First-principles data

RPBE gives an YTa₆Ru₃(0 0 1) slab (P4/mmm, tetragonal) an adsorption energy of O by RPBE of -2.01 eV.

PBE predicts that SrAlH₄Cl (Pmmn, orthorhombic) has a magnetic moment of 0.0 μB/atom.

r²SCAN predicts that a Ba₂NiSi(3 1 0) slab (Cmcm, orthorhombic) has a surface energy of 0.4 J/m2.

r²SCAN predicts that interstitial O in ilmenite-type NaNbO3 (R-3) has a binding energy of one added O atom of -0.82 eV, a volume that one added O atom takes up of 6.6 Å³ and a change of the cell's net moment with one O atom added of 0.00 μB.

r²SCAN predicts that ReMn₂Ir₃ (P4/mmm, tetragonal) has a magnetic moment of 0.0 μB/atom.

r²SCAN predicts that Ti2MoAl (P4/mmm) has a magnetic moment of 0.0 μB/atom.

PBE predicts that CaAl2Ge2 (P-3m1) has a magnetic moment of 0.0 μB/atom.

r²SCAN predicts that VGa₂ (I4₁/amd, tetragonal) has a largest atomic moment of 1.36 μB, a magnetisation of 0.00 T, a size of the spin polarisation at Fermi level of 0.0 % and a lead of parallel spins over the best other order of -22 meV per magnetic atom.

PBE gives the CH₂-bridged dimer Cl-Si(O)-CH₂-Si-F (strain = +1%) a strain and crowding energy of 1.06 eV per dimer and an ionisation energy of 5.19 eV.

r²SCAN gives Bi₉Zn₂Br₉ (P321, trigonal) a volume of 40 Å³/atom.

When PbI2 (hexagonal, P-3m1) is measured, the band gap is 2.57 eV. HSE06 predicts that PbI₂ (P6₃/mmc, hexagonal) has a calculated band gap of 2.9 eV.

PBE gives a Ba₄BiAs(1 0 1) slab (P4/nmm, tetragonal) a surface energy of 0.3 J/m2.

HSE (32% exact exchange) gives S in Al48N48 at −2% strain an energy over the unstrained binaries of 41 meV per cation.

r²SCAN gives NaNdTiO₄ (P4/nmm, tetragonal) a volume of 13 Å³/atom.

Our DFT code (r²SCAN) gives Li-doped CdTe (10^16.7 cm⁻³) grown at 420 °C with an anion share of 0.6 a log10 of the holes per cm³ of 16.69, an acceptor level of 0.0498 eV, a log10 of the compensating charge per cm³ of 12.95, a log10 of the solubility per cm³ of 19.93 and a supersaturation of -0.609 eV.

r²SCAN+rVV10 predicts that a NbOCl₃(1 1 0) slab (C2/c, monoclinic) has a surface energy of 0.1 J/m2.

rev-vdW-DF2 gives Sr2PtI2 (P-3m1) a volume of 37 Å³/atom.

DD-RSH-CAM with spin-orbit coupling gives MgIn₂Se₄ (I4̄, tetragonal) a calculated band gap of 2.7 eV.

LDA against the same mixture predicts that ScCu₂GeSi (P4/nmm, tetragonal) (compare: mixture) has an energy in LDA above the mixture of its competing phases of 27 meV per atom.

As measured, NaTaO3 (orthorhombic perovskite, Pnma) has a formation enthalpy of -1378 kJ/mol, or -2.856 eV/atom (powder, 298 K, oxide melt solution calorimetry with thermochemical cycle). r²SCAN predicts that NaTaO3 (R3c) has a formation energy of -2.9 eV/atom.

VASP (PBEsol, Makov-Payne) gives ZrO₂:La with a 3-fold V_O beside the dopant (Δμ(O) = −4 eV) (remark: Fermi level 2 eV below the conduction edge) a formation energy of 1.16 eV.

PBE spin-spin tensor predicts that 3C-SiC:NV⁻ with one back C at an applied strain of (−1.7, −0.3, 0)% has a zero-field splitting D of 2161 MHz and a rhombic splitting E of 456 MHz.

HSE06 predicts that BaCu₂AsF (R3̄m, rhombohedral) has a formation energy of -1.5 eV/atom.

VASP (PBEsol with hybrid band edges) predicts that GaN, doped with 10^15.8 cm⁻³ Mg, grown at 1400 °C with anion share 1 has an acceptor level of 0.529 eV.

r²SCAN+rVV10 predicts that CsTl₂F₃ (P2₁/m, monoclinic) has a calculated band gap of 3.3 eV.

PBE predicts that a LaCe(0 0 1) slab (P4/nmm, tetragonal) has a surface energy of 0.6 J/m2.

Our DFT code (LDA) gives Au in Cu at 430 °C and +0.4 GPa (remark: positive pressure is hydrostatic tension) a solute-vacancy binding energy of 0.166 eV, an exchange barrier of 0.877 eV, a solute's relaxation volume of 6.80 Å³ and a log10 of the solute's D in cm²/s of -17.25.

r²SCAN predicts that CaBe₂(PO₄)₂ (P2₁/c, monoclinic) has a magnetic moment of 0.0 μB/atom.

the Bethe-Salpeter equation (on r²SCAN's bands) gives ThBrF₃ (Pnma, orthorhombic) (gap: HSE06) a binding energy of the lowest singlet exciton by the Bethe-Salpeter equation of 1.144 eV, a separation of the lowest singlet from the first that isn't dark of 205 meV and a height of the lowest singlet exciton above the lowest triplet of 38.2 meV.

r²SCAN predicts that a Sc-for-Zr substitution (ScZr) in Zr₂ON₂ (C2/m, monoclinic) has a defect's Huang-Rhys factor of 9.1 and a room-temperature width of the acceptor's emission band of 0.47 eV.

Our DFT code (PBEsol) gives a doped Si layer (d = 20 nm, N_As = 4×10²⁰ cm⁻³) on a substrate with N_Ga = 1×10¹⁸ cm⁻³ after t = 0.02 s at T = 1250 °C a drive-in of 4.35 nm, a sheet resistance of 281 Ω/sq, a slope at the junction of 0.562 nm/decade and an active dopant at the surface of 22.2 10¹⁹ cm⁻³.

r²SCAN predicts that CsThAu₄ (P6/mmm, hexagonal) has a density of 11.13 g/cm³, an energy above competing phases of 44 meV/atom, a cohesive energy of 3.93 eV/atom and a states at Fermi level of 0.42 per eV per atom.